DFT (LDA) run on orthorhombic Li₂GeO₃ (space group #36), lattice parameters set to Li₂SiO₃ values finished: calculated smallest direct gap = 3.966 eV [observed: unstrained Li2GeO3 (Cmc21): optical gap 6.0 eV]